Computed values

α-diplatinum silicide, -2% uniaxial deformation along [110] by PBEsol => cell volume per atom 15.2 Å³/atom [measured: unstrained Pt2Si (I4/mmm): volume 15.49 Å³/atom (diffraction)]